## VCo3 (Pm-3m, No. 221)
DFT (r2SCAN) results
lattice constant a: 3.477 Å
density: 8.996 g/cm³
mean distance to the nearest neighbour: 2.459 Å
shortest distance from Co to its first shell of neighbours: 2.459 Å
longest distance from Co to its first shell of neighbours: 2.459 Å
lab value: a = 3.564 Å (polycrystal, X-ray diffraction)

## 4H-Ag (P63/mmc), -1% uniaxial strain along [11-20]
DFT (r2SCAN) results
lattice constant a: 2.898 Å
lattice constant c: 9.582 Å
density: 10.37 g/cm³
mean distance to the nearest neighbour: 2.862 Å
shortest distance from Ag to its first shell of neighbours: 2.862 Å
longest distance from Ag to its first shell of neighbours: 2.919 Å
lab value: unstrained Ag (P63/mmc): a = 2.886, c = 10 Å (diffraction); unstrained Ag (cubic close-packed, Fm-3m): density = 10.5 g/cm³

## beta-MoTe2
r²SCAN+D3(BJ) results
lattice constant a: 6.321 Å
lattice constant b: 3.494 Å
density: 7.556 g/cm³
mean distance to the nearest neighbour: 2.733 Å
β of the conventional cell: 93.11 °
shortest distance from Te to its first shell of neighbours: 2.696 Å
lab value: a = 6.339, b = 3.466, c = 13.844 Å (1T' monoclinic, X-ray diffraction, on the paper's own axes), density = 7.67 g/cm³ (β, monoclinic)

## ordered Ba0.5Sr0.5O (P-3m1, No. 164)
hybrid DFT (HSE06) results
lattice constant a: 3.661 Å
lattice constant c: 12.83 Å
density: 5.731 g/cm³
mean distance to the nearest neighbour: 2.642 Å

## Zr6GaAl (P-6m2)
DFT (r2SCAN) results
lattice constant a: 6.173 Å
lattice constant c: 5.054 Å
density: 6.411 g/cm³
mean distance to the nearest neighbour: 3.004 Å

## naphthalene (C10H8)
r²SCAN+D3(BJ) results
lattice constant a: 7.729 Å
lattice constant b: 5.870 Å
density: 1.291 g/cm³
mean distance to the nearest neighbour: 1.120 Å
β of the conventional cell: 114.3 °
shortest distance from H to its first shell of neighbours: 1.083 Å
lab value: a = 5.708, b = 9.068, c = 14.421 Å (single crystal, 173 K, single-crystal X-ray diffraction, on the paper's own axes)

## La3In2Ga (P-3m1)
DFT (r2SCAN) results
lattice constant a: 5.504 Å
lattice constant c: 6.770 Å
density: 6.694 g/cm³
mean distance to the nearest neighbour: 3.341 Å
shortest distance from In to its first shell of neighbours: 3.345 Å
longest distance from In to its first shell of neighbours: 3.946 Å

## Cu4Hg2SiGeS4Se4 (P1, No. 1), under biaxial strain of -1.6% in the (010) plane
hybrid DFT (HSE06) results
lattice constant a: 6.568 Å
lattice constant b: 6.801 Å
lattice constant c: 7.843 Å
density: 5.942 g/cm³
mean distance to the nearest neighbour: 2.292 Å
shortest distance from Hg to its first shell of neighbours: 2.555 Å

## O (R-3m), at 1.5 GPa
r²SCAN+D3(BJ) results
lattice constant a: 3.094 Å
lattice constant c: 10.53 Å
density: 1.827 g/cm³
mean distance to the nearest neighbour: 1.223 Å
lab value: O2 (solid) at ambient pressure: density = 1.366 g/cm³ (50 K)

## C2H2N6O4 (P2_1/c, No. 14), 6 GPa
r²SCAN+D3(BJ) results
lattice constant a: 8.219 Å
lattice constant b: 7.394 Å
lattice constant c: 9.189 Å
density: 2.315 g/cm³
mean distance to the nearest neighbour: 1.218 Å
shortest distance from C to its first shell of neighbours: 1.082 Å
lab value: C2H2N6O4 (P21/c): a = 9.213, b = 7.761, c = 10.18 Å (single crystal, 293 K, single-crystal X-ray diffraction, on the paper's own axes)

## MgTiFe4 (F-43m, No. 216), [111] axis strained uniaxially by +1%
DFT-PBEsol results
remark: doubtful
lattice constant a: 6.685 Å
density: 6.573 g/cm³
mean distance to the nearest neighbour: 2.489 Å
shortest distance from Mg to its first shell of neighbours: 2.760 Å
longest distance from Mg to its first shell of neighbours: 2.912 Å
mean transverse strain: -0.234 %

## TaMo3Se8 (Imm2, No. 44)
r²SCAN+rVV10 results
lattice constant a: 3.350 Å
lattice constant b: 25.94 Å
lattice constant c: 5.810 Å
density: 7.238 g/cm³
mean distance to the nearest neighbour: 2.542 Å

## Ag3NO3Se (R3c, No. 161), [1-100] axis strained uniaxially by +1.5%
DFT (r2SCAN) results
lattice constant a: 8.532 Å
lattice constant c: 11.52 Å
density: 6.451 g/cm³
mean distance to the nearest neighbour: 1.866 Å
shortest distance from Ag to its first shell of neighbours: 2.149 Å
longest distance from Ag to its first shell of neighbours: 2.186 Å
lab value: unstrained Ag3NO3Se (α, R3c): a = 8.462, c = 11.372 Å

## Z phase (NbCrN)
DFT (r2SCAN) results
lattice constant a: 3.006 Å
lattice constant c: 7.359 Å
density: 7.936 g/cm³
mean distance to the nearest neighbour: 2.080 Å
shortest distance from N to its first shell of neighbours: 2.047 Å
longest distance from N to its first shell of neighbours: 2.326 Å
lab value: a = 3.037, c = 7.391 Å (Z-phase)

## KRhSe2 (R-3m, No. 166), [0001] axis strained uniaxially by +2%
hybrid DFT (HSE06) results
lattice constant a: 3.814 Å
lattice constant c: 21.93 Å
density: 5.409 g/cm³
mean distance to the nearest neighbour: 2.709 Å
shortest distance from Se to its first shell of neighbours: 2.518 Å
longest distance from Se to its first shell of neighbours: 2.518 Å

## CClF3 (Cmc2_1, No. 36)
HSE06+D3 results
lattice constant a: 7.277 Å
lattice constant b: 9.699 Å
lattice constant c: 4.783 Å
density: 2.055 g/cm³
mean distance to the nearest neighbour: 1.414 Å
shortest distance from F to its first shell of neighbours: 1.333 Å

## rhombohedral S (R-3, No. 148)
HSE06+D3 results
lattice constant a: 10.92 Å
lattice constant c: 4.538 Å
density: 2.044 g/cm³
mean distance to the nearest neighbour: 2.044 Å
shortest distance from S to its first shell of neighbours: 2.044 Å
longest distance from S to its first shell of neighbours: 2.044 Å
lab value: a = 10.818, c = 4.28 Å, density = 2.14 g/cm³ (epsilon rhombohedral (S6 rings))

## MgZr2Mo (P4/mmm, No. 123), [001] axis strained uniaxially by +1.5%
DFT (r2SCAN) results
lattice constant a: 3.427 Å
lattice constant c: 7.071 Å
density: 6.052 g/cm³
mean distance to the nearest neighbour: 2.937 Å
shortest distance from Mo to its first shell of neighbours: 2.868 Å
longest distance from Mo to its first shell of neighbours: 2.868 Å

## In2AlB2N5 (Cm, No. 8)
DFT (r2SCAN) results
lattice constant a: 9.728 Å
lattice constant b: 2.998 Å
lattice constant c: 7.689 Å
density: 5.755 g/cm³
mean distance to the nearest neighbour: 1.748 Å
β of the conventional cell: 116.3 °

## ZrPtGe (Pnma, No. 62), under biaxial strain of -1% in the (001) plane
DFT (r2SCAN) results
lattice constant a: 6.627 Å
lattice constant b: 3.948 Å
lattice constant c: 7.758 Å
density: 11.74 g/cm³
mean distance to the nearest neighbour: 2.613 Å
shortest distance from Ge to its first shell of neighbours: 2.537 Å
lab value: ZrPtGe (Pnma): a = 6.658, b = 3.975, c = 7.665 Å (powder XRD, on the paper's own axes)

## Nb2MoIr3Co6 (Pmmm, No. 47), under biaxial strain of -2.4% in the (001) plane
DFT-PBEsol results
lattice constant a: 3.599 Å
lattice constant b: 3.606 Å
lattice constant c: 11.31 Å
density: 13.71 g/cm³
mean distance to the nearest neighbour: 2.538 Å
shortest distance from Nb to its first shell of neighbours: 2.517 Å

## HfN (P63/mmc), -1.5% uniaxial strain along [0001]
DFT (r2SCAN) results
lattice constant a: 3.152 Å
lattice constant c: 5.346 Å
density: 13.90 g/cm³
mean distance to the nearest neighbour: 2.258 Å
shortest distance from Hf to its first shell of neighbours: 2.258 Å
longest distance from Hf to its first shell of neighbours: 2.258 Å
lab value: unstrained HfN (Fm-3m): density = 13840 kg/m³, or 13.84 g/cm³

## C27H22N2O (P-1, No. 2), 3 GPa
rVV10 results
lattice constant a: 6.841 Å
lattice constant b: 10.03 Å
lattice constant c: 12.42 Å
density: 1.599 g/cm³
mean distance to the nearest neighbour: 1.148 Å
shortest distance from C to its first shell of neighbours: 1.080 Å
lab value: C27H22N2O (P-1): a = 7.498, b = 10.505, c = 12.782 Å (single crystal, 110 K, single-crystal X-ray diffraction, on the paper's own axes)

## Ni5GeSi (P4/mmm), -1% biaxial strain in the (110) plane
DFT (r2SCAN) results
lattice constant a: 3.619 Å
lattice constant c: 6.073 Å
density: 8.230 g/cm³
mean distance to the nearest neighbour: 2.318 Å
shortest distance from Ni to its first shell of neighbours: 2.254 Å
longest distance from Ni to its first shell of neighbours: 2.687 Å